We ran PBE on a gallium-for-silicon substitution (GaSi) (next to 1 Ge and 3 Si) in Si2CGe (space group P3m1, #156) (12.5% Ga) and found that its a is 3.503 angstrom, its length of lattice vector c is 6.051 angstrom, its mean dopant–neighbour distance over the 4 closest atoms is 2.342 angstrom and its relative change in mean atomic volume is -0.115 %.

In the lab, ZrO2 (monoclinic, P21/c) shows a density of 5.73 g/cm³ (free from Hf). We ran PBEsol on rutile-type ZrO2 and found that its a is 4.842 angstrom, its length of lattice vector c is 3.233 angstrom, its theoretical density is 5.399 g cm⁻³, its mean nearest-neighbor separation is 2.093 angstrom and its minimum atomic pair distance r_min is 2.093 angstrom.

We ran PBEsol on a vanadium-for-rhenium substitution (next to 3 As, 3 Re and 3 S) in Re4As6S3 (space group R3m, #160) (1 in 8) and found that its a is 7.002 angstrom, its length of lattice vector c is 16.95 angstrom, its mean dopant–neighbour distance over the 9 closest atoms is 2.540 angstrom and its relative change in mean atomic volume is -0.125 %.

When a boron-for-silicon substitution (BSi) in quartz (SiO2) (space group P3121, #152) (1 in 9) is calculated with PBE, the a is 4.986 angstrom, the length of lattice vector c is 5.445 angstrom, the mean dopant–neighbour distance over the 4 closest atoms is 1.471 angstrom and the relative change in mean atomic volume is -3.196 %.

When HfWS2Te2 (space group P-6m2, #187) is calculated with PBE+D3(BJ), the a is 3.498 angstrom and the length of lattice vector c is 12.77 angstrom.

We ran PBE on WC-type TaAs (under +1.5% of biaxial strain in the (0001) plane) and found that its a is 3.468 angstrom and its length of lattice vector c is 3.446 angstrom.

We ran PBE on MnTiAsSb (space group P3m1) and found that its a is 3.744 angstrom, its length of lattice vector c is 6.211 angstrom, its theoretical density is 6.595 g cm⁻³, its mean nearest-neighbor separation is 2.598 angstrom and its minimum atomic pair distance r_min is 2.538 angstrom.

When ordered Ga0.5Al0.5P (space group R3m, #160) is calculated with PBEsol, the a is 3.858 angstrom, the length of lattice vector c is 18.90 angstrom, the theoretical density is 3.245 g cm⁻³, the mean nearest-neighbor separation is 2.361 angstrom and the minimum atomic pair distance r_min is 2.361 angstrom.

In experiments on Cs2PtCl6 (Fm-3m), a = 10.215 Å (299 K, X-ray powder diffraction). When cesium platinum chloride (Cs2PtCl6) (space group Fm-3m, #225) is calculated with PBE, the a is 10.60 angstrom.

When a silicon-for-nitrogen substitution (SiN) in actinium nitride (AcN) (space group P63mc, #186) (5.56% Si) is calculated with r2SCAN, the a is 4.312 angstrom, the length of lattice vector c is 6.353 angstrom, the mean dopant–neighbour distance over the 4 closest atoms is 2.947 angstrom and the relative change in mean atomic volume is 2.505 %.

When an arsenic-for-silicon substitution (As(Si)) in A15 V3Si (12.5% As) is calculated with PBE, the a is 4.706 angstrom, the mean dopant–neighbour distance over the 12 closest atoms is 2.657 angstrom and the relative change in mean atomic volume is 0.260 %.

We ran PBEsol on Si substituting for Al (site 3 of 5) in AgAl4 (space group P-6m2) (1 in 32) and found that its a is 2.866 angstrom, its length of lattice vector c is 22.85 angstrom, its mean dopant–neighbour distance over the 12 closest atoms is 2.838 angstrom and its relative change in mean atomic volume is -0.425 %.

We ran PBE on Br substituting for O (site 3 of 6) in MgZn2O3 (space group Cm) (1 in 18) and found that its a is 12.15 angstrom, its unit cell dimension b is 3.347 angstrom, its length of lattice vector c is 7.869 angstrom, its mean dopant–neighbour distance over the 4 closest atoms is 2.545 angstrom and its relative change in mean atomic volume is 4.884 %.

In experiments on ScN (Fm-3m), a = 4.501 Å (rock-salt, relaxed) and the density is 4.34 g/cm³ (NaCl type, 298 K). We ran PBE on rocksalt ScN (space group Fm-3m, #225) and found that its a is 4.518 angstrom, its theoretical density is 4.247 g cm⁻³, its mean nearest-neighbor separation is 2.259 angstrom and its minimum atomic pair distance r_min is 2.259 angstrom.

We ran PBE on a nitrogen-for-sulfur substitution (NS) (next to 3 Cd and 1 Zn) in ordered Cd0.5Zn0.5S (space group P3m1, #156) (12.5% N) and found that its a is 3.933 angstrom, its length of lattice vector c is 6.507 angstrom, its mean dopant–neighbour distance over the 4 closest atoms is 2.145 angstrom and its relative change in mean atomic volume is -5.667 %.

We ran r2SCAN on Co2NiSi6 (space group C2/m) and found that its a is 5.326 angstrom, its unit cell dimension b is 5.326 angstrom and its length of lattice vector c is 8.426 angstrom.

When a manganese-for-silicon substitution (MnSi) in ordered Ge0.8Si0.2 (space group I-4m2, #119) (1 in 6) is calculated with r2SCAN, the a is 3.998 angstrom, the length of lattice vector c is 28.01 angstrom, the mean dopant–neighbour distance over the 4 closest atoms is 2.469 angstrom and the relative change in mean atomic volume is 0.759 %.

We ran PBE on Ga5N2P2As (space group R3m) and found that its a is 3.669 angstrom and its length of lattice vector c is 45.42 angstrom.

In the lab, LiYGa4 (P-6m2) shows a = 4.317, c = 6.872 Å (diffraction). When the Li-Y-Ga compound LiYGa4 (space group P-6m2, #187) is calculated with PBE, the a is 4.365 angstrom, the length of lattice vector c is 6.901 angstrom, the theoretical density is 5.465 g cm⁻³, the mean nearest-neighbor separation is 2.692 angstrom and the minimum atomic pair distance r_min is 2.590 angstrom.

We ran PBE on a tellurium-for-antimony substitution (TeSb) in aluminum antimonide (AlSb) (6.25% Te) and found that its a is 6.248 angstrom, its mean dopant–neighbour distance over the 4 closest atoms is 2.791 angstrom and its relative change in mean atomic volume is 0.790 %.

When an indium-for-tin substitution (InSn) (site 1 of 4) in ordered Sn0.25Ge0.5625Si0.1875 (space group P3m1, #156) (8.33% In) is calculated with PBEsol, the a is 4.118 angstrom, the length of lattice vector c is 27.26 angstrom, the mean dopant–neighbour distance over the 4 closest atoms is 2.585 angstrom and the relative change in mean atomic volume is -0.124 %.

We ran r2SCAN on a sodium-for-hafnium substitution (NaHf) in hafnium titanium carbide (HfTi2C3) (space group P-3m1, #164) (1 in 4) and found that its a is 3.141 angstrom, its length of lattice vector c is 7.724 angstrom, its mean dopant–neighbour distance over the 6 closest atoms is 2.366 angstrom and its relative change in mean atomic volume is 0.409 %.

In the lab, ThOs2Si2 (I4/mmm) shows a = 4.19 Å. When ThOs2Si2 (space group I4/mmm) is calculated with r2SCAN, the a is 4.225 angstrom and the length of lattice vector c is 9.758 angstrom.

We ran PBE on an aluminum-for-silicon substitution (AlSi) in ordered Ge0.75Si0.25O2 (space group P2/m, #10) (1 in 4) and found that its a is 4.434 angstrom, its unit cell dimension b is 2.863 angstrom, its length of lattice vector c is 8.880 angstrom, its mean dopant–neighbour distance over the 6 closest atoms is 1.914 angstrom and its relative change in mean atomic volume is 0.940 %.

When a (100) film of CsCNS (about 8 Å thick) is calculated with PBE, the a is 6.573 angstrom, the unit cell dimension b is 8.503 angstrom, the mean nearest-neighbor separation is 1.806 angstrom and the z_max − z_min of the atomic positions is 7.537 angstrom.

In the lab, K2Au3 (Immm) shows a = 4.875, b = 5.545, c = 10.004 Å (diffraction, on the paper's own axes). We ran PBEsol on the K-Au compound K2Au3 (space group Immm, #71) and found that its a is 4.836 angstrom, its unit cell dimension b is 5.445 angstrom, its length of lattice vector c is 10.03 angstrom, its theoretical density is 8.411 g cm⁻³, its mean nearest-neighbor separation is 2.972 angstrom and its minimum atomic pair distance r_min is 2.684 angstrom.

We ran r2SCAN on strontium iron hydride (Sr2FeH6) (space group Fm-3m, #225) and found that its a is 7.407 angstrom.

When Ga4Ta2ScYAs4 (space group C222, #21) is calculated with PBEsol, the a is 8.836 angstrom, the unit cell dimension b is 9.066 angstrom and the length of lattice vector c is 5.158 angstrom.

When a ruthenium substitutional (RuCu) in Cu (1 in 27) is calculated with PBEsol, the a is 3.583 angstrom, the mean dopant–neighbour distance over the 12 closest atoms is 2.551 angstrom and the relative change in mean atomic volume is 1.037 %.

We ran PBEsol on an iron-for-tin substitution (FeSn) in SnSeO4 (space group Pnma, #62) (1 in 4) and found that its a is 8.728 angstrom, its unit cell dimension b is 5.936 angstrom, its length of lattice vector c is 7.198 angstrom, its mean dopant–neighbour distance over the 4 closest atoms is 1.940 angstrom and its relative change in mean atomic volume is 0.257 %.

Experimentally, KSbO3 (R-3) has a = 5.361, c = 18.211 Å (diffraction). We ran PBE on KSbO3 (space group R-3) and found that its a is 5.480 angstrom and its length of lattice vector c is 18.59 angstrom.

We ran r2SCAN on Hf substituting for Si (site 1 of 3) in SnGe2Si3N8 (space group Pm) (1 in 6) and found that its a is 8.093 angstrom, its unit cell dimension b is 3.111 angstrom, its length of lattice vector c is 8.007 angstrom, its mean dopant–neighbour distance over the 4 closest atoms is 2.009 angstrom and its relative change in mean atomic volume is 5.004 %.